Calculated properties

cubic HfO2 by r2SCAN → average volume per atom 10.6 Å^3/atom [experiment: volume = 11.15 Å³/atom (diffraction)]
ordered GaSe0.5S0.5 [#187], -1% [1-100] uniaxial strain by PBE+D3(BJ) → average volume per atom 23.1 Å^3/atom